LDA run on GaIn6P7 in R3m, no. 160 (remark: doubtful: it includes the strain energy of another functional's geometry) finished: formation energy = -0.2 eV per atom
PET-OMAD-S (machine-learned potential) run on CaY6Ag in P-6m2 finished: volume = 29 Å³ per atom
PBEsol run on MnVSi2 in P21, no. 4, ε_[010] = -2.4%, uniaxial finished: net magnetic moment = 0.2 μB per atom
PBE run on Mn2PdZn in P4/mmm, +2.4% biaxial strain in the (001) plane (remark: not the ground state) finished: strain normal to the (001) plane = -3.088 %
r2SCAN+rVV10 run on SnPtSe4 in P-3m1, no. 164 finished: calculated band gap = 0.0 eV
PBE run on Pb2TiSnO6 in Fm-3m, no. 225, ε_[110] = +1%, uniaxial (remark: doubtful) finished: mean electron effective mass = 0.31 electron masses
SevenNet-l3i5 (machine-learned potential) run on CaMnPb2 in I-4m2, -1% biaxial strain in the (001) plane finished: energy relative to the unstrained cell = 0.894 meV/atom, mean in-plane stress, positive in tension = -0.533 GPa
PET-MAD-S 1.6 (machine-learned potential) run on AlSb in F-43m, +1% biaxial strain in the (001) plane finished: volume = 30 Å³ per atom [experiment: unstrained AlSb (F-43m): volume 28.86 Å³/atom (diffraction)]